Within GGA-PBEsol, a neutral O vacancy (next to 1 Al and 3 Ga) in GaAlO3 (space group Cm) (30-atom cell) is found to have a computed largest gap near EF of 2.715 eV and a computed energy of the lowest unoccupied state relative to the highest occupied state of 2.715 eV. Experimentally, GaAlO3 (alloy, R-3c) has a band gap of 6.45 eV (film, XPS energy-loss onset).
Within GGA-PBEsol, a sheet of Sn3GeC4 is found to have a formation energy per atom of 1.26 eV per atom.
ordered Na0.75Li0.25VO3 (space group C2) was studied in GGA-PBEsol, where its average distance between Na and its 6 nearest neighbours equals 2.426 Å and its average distance between Li and its 6 nearest neighbours equals 2.223 Å.
Y3Ga4AlN8 (space group C222) was studied in GGA-PBEsol, where its density ρ equals 6.229 g/cm^3, its average distance from each atom to its closest neighbor equals 2.051 Å, its lattice parameter along the a axis equals 6.522 Å, its b-axis lattice constant equals 8.476 Å, its c lattice constant equals 6.604 Å and its average distance between Ga and its 6 nearest neighbours equals 2.223 Å.
ordered Hg0.25Zn0.75S0.75Se0.25 (space group P3m1) was studied in GGA-PBE, where its lattice parameter along the a axis equals 3.959 Å and its c lattice constant equals 13.24 Å.
The (10-10) facet of Zr3Te2S (space group R32) (9.2 Å film) was studied in GGA-PBEsol (remark: doubtful: it includes the strain energy of another functional's geometry), where its surface energy σ equals 1.23 J m⁻².
The (110) facet of rock-salt lutetium monoselenide (space group Fm-3m) (8.0 Å film) was studied in GGA-PBE, where its average distance from each atom to its closest neighbor equals 2.777 Å, its slab thickness between the outermost nuclei equals 6.215 Å and its closest atom–atom distance equals 2.737 Å.
Within GGA-PBE, a neutral vacancy in alpha-titanium (space group P6_3/mmc) (36-atom cell) is found to have a near-Fermi-level density of states (DOS, window half-width ≈ 0.4 eV) of 1.297 states/eV per atom.